Calculated properties

We ran TPSS on AgAu₂ intermetallic [Immm] and found that its calculated E_gap is 0.00 eV. We ran r2SCAN meta-GGA on Cd7Sb [P4/mmm] and found that its calculated E_gap is 0.00 eV. We ran DFT (PBEsol) on Y₂Re₄SiGeC₂ [Amm2] (-1.2% biaxial strain in the (001) plane) and found that its calculated E_gap is 0.00 eV. When gallium aluminum arsenide (GaAl₅As₆) [Cm] is calculated with r2SCAN meta-GGA, the calculated E_gap is 1.78 eV. We ran GW (G0W0 from PBE) on lanthanum scandium oxide (LaScO₃) [P3m1] (at 12 GPa) (remark: doubtful: the step to a band edge, which was taken from another method's bands, may not hold here) and found that its calculated E_gap is 5.51 eV. As measured, LaScO3 (Pnma) at ambient pressure has a band gap of 6.0 eV (onset of optical conductivity). When Fe₅Rh₄Co intermetallic [P4/m] is calculated with AM05, the calculated E_gap is 0.00 eV. When ZrWSiN [R3m] (at 5 GPa) is calculated with r²SCAN+SOC, the calculated E_gap is 0.00 eV. We ran HSEsol on yttrium scandium indium nitride (YSc₂InN₄) [I4/mmm] (+2.25% shear strain between [110] and [001]) and found that its calculated E_gap is 1.56 eV. We ran HSE06 hybrid DFT on potassium copper chromium oxide (K₃CuCr₂O₈) [P3̄m1] and found that its calculated E_gap is 2.18 eV. When ordered Hf₀.₅Ti₀.₅S₂ [P3̄m1] (-1% biaxial strain in the (0001) plane) is calculated with HSE06 hybrid DFT, the calculated E_gap is 0.78 eV. We ran rSCAN on a 2D form of NiClI (+2.4% biaxial strain in its plane) (remark: doubtful) and found that its calculated E_gap is 1.06 eV. We ran HSE06@PBE on Al₃P₂As [Imm2] (+1% uniaxial strain along [001]) and found that its calculated E_gap is 2.11 eV.